CoNiTe2O2 (space group P4mm, #99), (001) in-plane biaxial strain of +1.2% by PBEsol+SOC => density of states within about 0.2 eV of the Fermi level 0.693 states/eV per atom, largest spin moment on one atom 0.469 μB, largest orbital moment on one atom, in size 0.072 μB
GaAl3N4 (space group P3m1, #156), uniaxial strain ε = +1.2% along [0001] by PET-MAD-S 1.6 (machine-learned potential) => mean lattice thermal conductivity at 300 K 137.9 W/(m K), lattice thermal conductivity across the c axis at 300 K 167.7 W/(m K), lattice thermal conductivity along the c axis at 300 K 78.24 W/(m K), mean lattice thermal conductivity at 300 K with a single isotope of each element 142.7 W/(m K)
Ga4AlBN6 (space group R3) by DFT (LDA) => mean electron mass 0.28 electron masses
Y3Pd2Al (space group P4/mmm, #123) by DFT-PBEsol => bulk modulus 84 GPa
YNbO4 (space group I41/amd) by MACE-MPA-0 (machine-learned potential) => elastic constant C44 10.18 GPa, Poisson's ratio (Hill average) 0.396, longitudinal speed of sound in a polycrystal 5.981 km/s, transverse speed of sound in a polycrystal 2.483 km/s, elastic Debye temperature 337.4 K
InAl4N2P3 (space group R3m), +3% biaxial strain in the (10-10) plane by BLYP => volume 19 Å³ per atom
NbRuAs (space group F-43m, #216) by DFT (LDA) => bulk modulus 212 GPa
BaCu2 (space group Fd-3m), on the lattice of BaPd2 by OFR2 => density of states within about 0.2 eV of the Fermi level 0.357 states/eV per atom
Zn5Se3STe (space group Cm, #8), (001) in-plane biaxial strain of +1% by r2SCAN0 => computed smallest direct gap 2.980 eV
CdZnS2 (space group P3m1, #156) by DFT-r2SCAN => volume 22 Å³ per atom
Nb3Mo3AlSn (space group R3, #146) by DFT-r2SCAN => energy of formation -0.2 eV per atom
Au2HPS4 (space group P1, #1) by SevenNet-l3i5 (machine-learned potential) => energy of formation -0.1 eV per atom
cubic lanthanum aluminate (space group Pm-3m, #221) by CAM-B3LYP => computed band gap 8.2 eV [experiment: LaAlO3 (perovskite): band gap 5.6 eV (d-state bandgap)]
Pd4Au (space group Fmmm, #69) by DFT (LDA) => density of states within about 0.4 eV of the Fermi level 1.480 states/eV per atom
Zn2Al2Se3Te2 (space group P-3m1) by r2SCAN+D3(BJ) (remark: doubtful: two programs disagree under rVV10) => hole mass (harmonic mean over directions) 0.630 m_e
PtAu5 (space group Cmmm, #65), (100) in-plane biaxial strain of -3.6% by DFT-HSE06 => density of states within about 0.2 eV of the Fermi level 0.216 states/eV per atom, energy relative to the unstrained cell 16.54 meV/atom, mean in-plane stress, positive in tension -5.572 GPa
ZnCN2 (space group R-3m) by G0W0+BSE => refractive index at 589 nm with excitons 2.155
Mg4Ga4P3N (space group I4mm, #107) by DFT-r2SCAN (remark: doubtful: the cell and its end members may not have kept one structure) => energy of mixing from MgGaN and MgGaP in the P4/nmm structure 72.25 meV/atom
TlGeGaF6 (space group P3) by DFT (LDA) => computed band gap 4.2 eV
CoZnSn2O6 (space group R3) by DFT-PBEsol => density of states within about 0.2 eV of the Fermi level 0.289 states/eV per atom, spin polarisation near the Fermi level -97.33 %, shear modulus (Hill average) 47.41 GPa, Young's modulus (Hill average) 130.0 GPa, elastic constant C11 288.2 GPa, elastic constant C12 162.2 GPa
SnWS4 (space group P-6m2, #187) by HSE06+D3(BJ) => volume 19 Å³ per atom
PoCl (space group C2/m, #12), (001) in-plane biaxial strain of +1.5% by rVV10 => volume 32 Å³ per atom
D019 WCo3 (space group P6_3/mmc, #194) by DFT-r2SCAN => volume 11 Å³ per atom [experiment: volume 11.69 Å³/atom (diffraction)]
In3AlAs4 (space group P3m1), -0.75% biaxial strain in the (0001) plane by DFT-PBEsol (remark: without LO-TO splitting) => top optical phonon 347 cm⁻¹